{"formula": "Mo3Se3S", "sg": "R-3", "xc": "a Pourbaix diagram (r2SCAN+rVV10, with tabulated energies of ions and oxides)", "atomic fraction lost to dissolution or gas evolution at pH 0 and 0 V (excluding O and H) [%]": 14, "volume of oxygen-bearing solid decomposition products relative to the original volume at 0 V and pH 0": 0.0, "ΔG_pbx (pH 0, 0 V) [eV per atom]": 0.29}
{"formula": "Mo3NaSe3", "sg": "P6_3/m", "xc": "a Pourbaix diagram (r2SCAN, with tabulated energies of ions and oxides)", "atomic fraction lost to dissolution or gas evolution at pH 0 and 0 V (excluding O and H) [%]": 36, "volume of oxygen-bearing solid decomposition products relative to the original volume at 0 V and pH 0": 0.0, "ΔG_pbx (pH 0, 0 V) [eV per atom]": 0.51}
{"formula": "Mo3HgTe3", "sg": "P6_3/m", "xc": "a Pourbaix diagram (r2SCAN, with tabulated energies of ions and oxides)", "atomic fraction lost to dissolution or gas evolution at pH 0 and 0 V (excluding O and H) [%]": 43, "volume of oxygen-bearing solid decomposition products relative to the original volume at 0 V and pH 0": 0.0, "ΔG_pbx (pH 0, 0 V) [eV per atom]": 0.63}